Relaxed structures from a DFT study of interstitial Fe in GaN (P63mc)

They can include metastable forms and reference structures, such as a clean host or a free molecule. Learned potentials proposed many of the starting structures, and made any amorphous part.

A periodic cell (FeGa36N36, charge -1, net moment 1 μB), relaxed in DD-RSH-CAM with forces of up to 0.14 eV/Å left:
73
Lattice="9.5516 0 0 4.7758 8.2719 0 0 0 10.3689" pbc="T T T"
Ga 3.162 1.823 0.021
Ga 6.368 1.831 0.01
Ga 4.778 4.587 0.007
Ga 7.967 4.598 0.001
Fe 0.131 0.17 1.451
N 9.221 2.078 1.732
N 7.952 4.619 1.948
N 11.149 4.595 1.94
N 6.431 7.167 1.873
N 9.57 7.347 1.945
N 12.721 7.328 1.91
N 3.182 1.823 1.985
N 6.298 1.842 1.959
N 4.758 4.56 1.958
Ga 4.768 0.905 2.602
Ga 3.176 3.662 2.596
Ga 6.371 3.679 2.574
Ga 9.539 3.708 2.565
Ga 8 6.412 2.592
Ga 11.156 6.428 2.576
Ga 7.882 1.008 2.662
Ga 4.796 6.355 2.653
Ga 1.723 0.877 2.794
N 3.202 3.672 4.55
N 6.379 3.676 4.533
N 9.574 3.666 4.526
N 7.982 6.432 4.547
N 11.161 6.434 4.529
N 4.794 0.916 4.555
N 7.959 0.934 4.582
N 4.796 6.419 4.579
N 1.668 0.918 4.696
Ga 9.574 1.838 5.186
Ga 3.247 1.858 5.247
Ga 6.365 1.851 5.2
Ga 4.792 4.579 5.196
Ga 7.974 4.586 5.158
Ga 11.162 4.594 5.161
Ga 6.395 7.326 5.22
Ga 12.747 7.35 5.17
Ga 9.573 7.352 5.178
N 6.358 1.842 7.14
N 9.554 1.838 7.137
N 4.783 4.58 7.142
N 7.954 4.589 7.103
N 11.166 4.592 7.108
N 12.741 7.342 7.117
N 9.563 7.358 7.126
N 3.205 1.843 7.178
N 6.376 7.338 7.16
Ga 7.948 0.909 7.734
Ga 9.559 3.699 7.712
Ga 7.984 6.417 7.744
Ga 11.145 6.424 7.742
Ga 1.6 0.917 7.765
Ga 4.785 0.915 7.801
Ga 3.192 3.676 7.795
Ga 6.377 3.673 7.785
Ga 4.775 6.418 7.759
N 9.557 3.756 9.637
N 1.58 0.926 9.72
N 4.767 0.918 9.749
N 7.922 0.9 9.668
N 3.185 3.666 9.746
N 6.376 3.674 9.738
N 4.769 6.415 9.706
N 8.004 6.415 9.68
N 11.124 6.418 9.69
Ga 9.49 1.946 10.204
Ga 6.425 7.296 10.275
Ga 12.691 7.319 10.293
Ga 11.148 4.595 10.355
Ga 9.558 7.351 10.361

A periodic cell (FeGa36N36, charge -2, net moment 2 μB), relaxed in DD-RSH-CAM with forces of up to 0.18 eV/Å left:
73
Lattice="9.5516 0 0 4.7758 8.2719 0 0 0 10.3689" pbc="T T T"
Ga 3.156 1.819 0.024
Ga 6.363 1.833 0.009
Ga 4.773 4.586 0.009
Ga 7.969 4.597 0
Fe 0.154 0.108 1.464
N 9.312 2.046 1.77
N 6.42 7.071 1.81
N 7.966 4.602 1.947
N 11.152 4.605 1.94
N 12.715 7.332 1.903
N 9.566 7.353 1.942
N 3.179 1.83 1.989
N 6.316 1.84 1.959
N 4.755 4.545 1.958
Ga 4.767 0.909 2.6
Ga 3.173 3.667 2.598
Ga 6.375 3.677 2.575
Ga 9.548 3.712 2.574
Ga 7.992 6.411 2.58
Ga 11.152 6.435 2.576
Ga 7.896 0.994 2.66
Ga 4.805 6.337 2.655
Ga 1.672 0.958 2.799
N 6.377 3.678 4.532
N 9.569 3.675 4.535
N 7.972 6.442 4.539
N 11.159 6.44 4.529
N 4.789 0.925 4.553
N 7.96 0.939 4.582
N 3.198 3.679 4.552
N 4.795 6.417 4.58
N 1.658 0.946 4.705
Ga 6.365 1.854 5.2
Ga 9.564 1.85 5.204
Ga 4.79 4.579 5.199
Ga 7.969 4.596 5.155
Ga 11.16 4.6 5.165
Ga 6.389 7.343 5.208
Ga 9.568 7.359 5.169
Ga 12.748 7.355 5.166
Ga 3.246 1.868 5.254
N 6.36 1.845 7.143
N 4.784 4.581 7.143
N 7.956 4.591 7.1
N 11.163 4.597 7.112
N 9.564 7.364 7.117
N 12.739 7.35 7.115
N 3.208 1.847 7.185
N 9.551 1.845 7.15
N 6.375 7.341 7.154
Ga 7.949 0.914 7.743
Ga 9.557 3.702 7.722
Ga 7.987 6.42 7.731
Ga 11.143 6.429 7.74
Ga 1.6 0.918 7.763
Ga 4.786 0.915 7.802
Ga 3.19 3.68 7.799
Ga 6.378 3.677 7.785
Ga 4.771 6.42 7.75
N 9.556 3.742 9.649
N 1.581 0.91 9.719
N 7.926 0.908 9.682
N 3.18 3.662 9.748
N 6.373 3.676 9.739
N 4.756 6.409 9.691
N 8.013 6.406 9.662
N 11.121 6.419 9.688
N 4.765 0.918 9.75
Ga 9.505 1.933 10.228
Ga 6.426 7.268 10.252
Ga 12.686 7.321 10.288
Ga 11.146 4.596 10.357
Ga 9.556 7.35 10.359

A periodic cell (FeGa36N36, charge +2, net moment 4 μB), relaxed in HSE06 with forces of up to 0.14 eV/Å left:
73
Lattice="9.5516 0 0 4.7758 8.2719 0 0 0 10.3689" pbc="T T T"
Ga 3.218 1.841 0.001
Ga 6.381 1.836 0.005
Ga 4.795 4.582 0.004
Fe 4.803 8.266 1.223
N 9.562 1.821 1.934
N 7.967 4.582 1.945
N 11.157 4.58 1.946
N 6.373 7.344 1.934
N 9.56 7.346 1.946
N 12.741 7.338 1.938
N 3.219 1.841 1.953
N 6.36 1.839 1.955
N 4.788 4.56 1.954
Ga 4.789 0.909 2.607
Ga 3.196 3.666 2.607
Ga 6.379 3.665 2.608
Ga 9.561 3.689 2.596
Ga 7.991 6.409 2.596
Ga 11.13 6.408 2.598
Ga 1.716 0.974 2.708
Ga 7.861 0.962 2.708
Ga 4.778 6.298 2.709
N 4.794 0.917 4.548
N 3.205 3.669 4.548
N 6.381 3.667 4.55
N 9.568 3.663 4.533
N 7.97 6.43 4.533
N 11.163 6.428 4.535
N 1.617 0.918 4.598
N 7.97 0.916 4.598
N 4.792 6.419 4.599
Ga 3.224 1.845 5.217
Ga 6.365 1.843 5.219
Ga 9.568 1.844 5.208
Ga 4.793 4.566 5.219
Ga 7.971 4.586 5.17
Ga 11.165 4.585 5.17
Ga 6.394 7.34 5.208
Ga 12.74 7.339 5.208
Ga 9.567 7.352 5.17
N 7.965 4.581 7.114
N 11.165 4.58 7.114
N 9.564 7.352 7.114
N 3.206 1.833 7.156
N 6.379 1.83 7.16
N 9.565 1.832 7.157
N 4.79 4.581 7.16
N 6.385 7.341 7.157
N 12.743 7.339 7.158
Ga 9.565 3.694 7.723
Ga 7.997 6.41 7.723
Ga 11.132 6.409 7.724
Ga 1.617 0.916 7.752
Ga 4.791 0.906 7.784
Ga 7.968 0.911 7.758
Ga 3.196 3.669 7.784
Ga 6.384 3.667 7.784
Ga 4.788 6.418 7.758
N 1.618 0.918 9.735
N 4.799 0.911 9.738
N 7.989 0.904 9.748
N 3.203 3.675 9.738
N 6.387 3.671 9.739
N 9.568 3.738 9.683
N 4.792 6.441 9.749
N 8.035 6.392 9.682
N 11.1 6.391 9.682
Ga 9.578 1.96 10.202
Ga 6.501 7.29 10.199
Ga 12.633 7.277 10.22
Ga 7.968 4.584 10.367
Ga 11.169 4.583 10.367
Ga 9.568 7.356 10.366

A periodic cell (FeGa36N36, charge +2, net moment 4 μB), relaxed in HSE06 with forces of up to 0.13 eV/Å left:
73
Lattice="9.5516 0 0 4.7758 8.2719 0 0 0 10.3689" pbc="T T T"
Fe 7.972 8.262 1.359
N 3.198 1.837 1.93
N 6.405 1.842 1.947
N 9.54 1.843 1.947
N 4.794 4.582 1.944
N 7.973 4.555 1.947
N 11.153 4.582 1.944
N 6.373 7.338 1.931
N 9.573 7.338 1.931
N 12.749 7.347 1.944
Ga 7.973 0.909 2.6
Ga 3.197 3.696 2.595
Ga 6.381 3.666 2.601
Ga 9.565 3.666 2.6
Ga 4.762 6.407 2.596
Ga 11.184 6.407 2.595
Ga 1.469 0.987 2.727
Ga 4.925 0.986 2.726
Ga 7.974 6.266 2.727
N 7.978 0.917 4.543
N 3.202 3.666 4.533
N 6.39 3.668 4.544
N 9.566 3.668 4.544
N 4.798 6.43 4.534
N 11.158 6.43 4.533
N 1.599 0.919 4.604
N 4.804 0.918 4.604
N 7.978 6.415 4.604
Ga 3.201 1.848 5.208
Ga 6.41 1.846 5.221
Ga 9.543 1.847 5.222
Ga 4.799 4.586 5.171
Ga 7.978 4.559 5.222
Ga 11.156 4.586 5.171
Ga 6.372 7.338 5.209
Ga 9.583 7.338 5.209
Ga 12.753 7.353 5.171
N 4.794 4.581 7.115
N 11.151 4.581 7.115
N 12.748 7.349 7.115
N 3.196 1.834 7.15
N 6.389 1.832 7.154
N 9.556 1.833 7.155
N 7.973 4.575 7.155
N 6.375 7.339 7.152
N 9.57 7.339 7.152
Ga 1.596 0.914 7.749
Ga 4.797 0.914 7.748
Ga 3.197 3.69 7.732
Ga 4.768 6.411 7.732
Ga 7.973 6.414 7.749
Ga 11.178 6.411 7.732
Ga 7.973 0.905 7.782
Ga 6.377 3.668 7.782
Ga 9.568 3.668 7.782
N 1.605 0.915 9.723
N 4.799 0.915 9.721
N 7.978 0.909 9.735
N 3.201 3.724 9.69
N 6.383 3.672 9.735
N 9.571 3.672 9.735
N 4.747 6.4 9.689
N 7.978 6.423 9.724
N 11.207 6.399 9.689
Ga 3.202 1.929 10.205
Ga 6.299 7.297 10.204
Ga 9.655 7.298 10.207
Ga 6.394 1.837 10.359
Ga 9.56 1.837 10.359
Ga 4.799 4.585 10.361
Ga 7.977 4.58 10.359
Ga 11.154 4.585 10.362
Ga 12.752 7.353 10.361
